r2SCAN+D4 run on tungsten dibromide dioxide in Pmc2₁, No. 26 finished: mean atomic volume = 24.9 A^3/atom
DFT-PBE run on H₃CO-Si(NH)-O-Si-CN dimer structure (ε = +1.5%) finished: ΔE(strain + steric) = 0.66 eV per dimer, ionization potential (IP) = 5.35 eV
r2SCAN+rVV10 run on thallium magnesium chloride in Pnma, No. 62 finished: calculated density = 4.59 g cm⁻³, E_hull (compound itself excluded from the hull) = -19 meV/atom, cohesive energy per atom = 3.47 eV atom⁻¹
DFT-r2SCAN run on Y2CF2 in P-3m1 finished: calculated density = 5.14 g cm⁻³, E_hull (compound itself excluded from the hull) = -106 meV/atom, cohesive energy per atom = 6.22 eV atom⁻¹
DFT-r2SCAN run on BaPr₃Ni₄ in P2₁/m, No. 11 finished: E_form = -0.14 eV atom⁻¹
r2SCAN+rVV10 run on PbMgF6 in R-3 (remark: or more) finished: vertical energy gap from the conduction band edge to the next band up = 5.00 eV, minimum energy separation to the next conduction band for states near the CBM = 5.00 eV
r2SCAN+rVV10 run on CdW₂S₇ in C2, No. 5 finished: E_form = -0.42 eV atom⁻¹
DFT-HSE06 run on half-Heusler ScPtSb finished: computed band gap E_g = 0.94 eV
r2SCAN, with faces that a learned potential relaxed and DFT didn't run on NiTa₃S₆ in P6₃22, No. 182 finished: energy of formation of a 5 nm nanocrystal based on surface slabs optimised with an ML potential instead of DFT = -0.989 eV atom⁻¹
r2SCAN+rVV10 run on tantalum phosphide in I4₁md, No. 109 finished: computed band gap E_g = 0.00 eV [expt.: band gap 0 eV (metallic, no gap)]
VASP (PBEsol with hybrid band edges) run on SnS, doped with 10^19.65 cm⁻³ Na, grown at 250 °C with anion share 1 and 10^−2 bar of hydrogen, annealed at 250 °C (remark: hydrogen from H2 or its compound with the anion, whichever gives it the lower chemical potential) finished: log₁₀ of the hole density in cm⁻³ = 19.65, log10(compensating charge concentration [cm^-3]) = 12.57, chemical potential excess over saturation = 0.0336 eV
DFT-r2SCAN run on Si₁₇P₁₀S₃ in Pm, No. 6 finished: calculated density = 2.16 g cm⁻³, E_hull (compound itself excluded from the hull) = 51 meV/atom, cohesive energy per atom = 4.25 eV atom⁻¹
VASP (PBE) run on GaIn₃As₄ on Ga₃InAs₂Sb₂ (ε = +0.8%) with cation-first stacking (remark: positive if it keeps its carrier in the second material) finished: ΔE_v = 0.354 eV, conduction-band offset ΔE_c = -0.141 eV
DFT-HSE06 run on YSnSbO₆ in Pna2₁, No. 33 finished: computed smallest valence-to-conduction band separation at the same k-point = 4.23 eV
Our DFT code (PBEsol) run on MgO: MgO with 2 B and 1 H added, and 2 Mg removed, in charge state +1, structure 4a26e8 finished: total energy change from the initial state = -1.78 eV
DFT-r2SCAN run on SrPdH in Cmcm, No. 63 finished: magnetic moment per atom = 0.00 μB/atom
the learned potential PET-MAD, at its own relaxed structure and not DFT's run on BaAlSb in Cmcm finished: volume per atom (ML potential) = 34.24 A^3/atom, formation energy calculated with a machine-learned force field (MLFF) = -0.764 eV atom⁻¹, energy with respect to competing phases using a machine-learning interatomic potential = 140 meV/atom
r2SCAN+D4 run on YOCl in R-3m finished: E_form = -3.50 eV atom⁻¹ [expt.: YOCl (P4/nmm): formation enthalpy -1005 kJ/mol, or -3.472 eV/atom (powder, 298 K, solution calorimetry in 4 N HCl)]
DFT-HSE06 run on RhOF in Pmmn, No. 59 finished: computed smallest valence-to-conduction band separation at the same k-point = 2.12 eV
the study of doping limits (r2SCAN, against HSE06's band edges) run on chalcopyrite BeSiAs₂ finished: p-type dopability limit above the valence band edge = -0.39 eV, n-type Fermi-level pinning position below the conduction band edge = 0.16 eV
DFT-r2SCAN run on LaNi₂ThN₄ in I4̄2m, No. 121 finished: maximum atomic magnetic moment μ_max = 0.30 μB, magnetisation μ_0M = 0.12 T, absolute value of the spin polarization at E_F = 71 %, energy gain of the FM state over the most stable alternative spin configuration = 6 meV per magnetic atom
DFT-HSE06 run on ordered Ge₀.₇₅Si₀.₂₅O₂ in P2₁/c, No. 14 finished: computed band gap E_g = 4.34 eV
r2SCAN+rVV10 run on antifluorite potassium hexachloroplatinate(IV), (100) facet finished: specific surface energy = 0.31 J/m^2
Our DFT code (r2SCAN, Freysoldt) run on threefold-coordinated F adjacent to Al in polar HfO₂ at Δμ(O) = −3.3 eV (remark: Fermi level 2 eV below the conduction edge) finished: E_form = -0.0380 eV
Our DFT code (PBEsol) run on SiC: 4H-SiC with 3 Si added and 2 C removed, structure d331fe finished: total energy change from the initial state = 0.40 eV
DFT-r2SCAN run on La₂Ir₃Ga(101̄1) in R3̄m, No. 166 finished: specific surface energy = 1.45 J/m^2
VASP (PBE, half hole) run on Cl–Si(O)–CH2–Si–F dimers at +1% strain finished: right-atom Si 2p BE shift = 1.29 eV
DFT-HSE06 run on tungsten(VI) dichloride dioxide in Pmc2₁, No. 26 finished: computed band gap E_g = 3.26 eV [expt.: WO2Cl2 (Cc): band gap 2.8 eV (UV-vis diffuse reflectance)]
DFT-HSE06 run on ZnPdF₆ in R3̄, No. 148 finished: computed smallest valence-to-conduction band separation at the same k-point = 3.92 eV
Our DFT code (LDA) run on Si-polar (111) surface of zinc-blende SiC with CN at two-thirds of the sites and bromine at the rest (remark: counted from the hydrogen-terminated face) finished: surface stress change Δτ = -3.29 N/m
DFT-r2SCAN run on AcRuGe in I41md, (112) surface finished: specific surface energy = 0.89 J/m^2
r2SCAN+rVV10 run on SrRhGa(001) in P4/nmm, No. 129 finished: specific surface energy = 0.38 J/m^2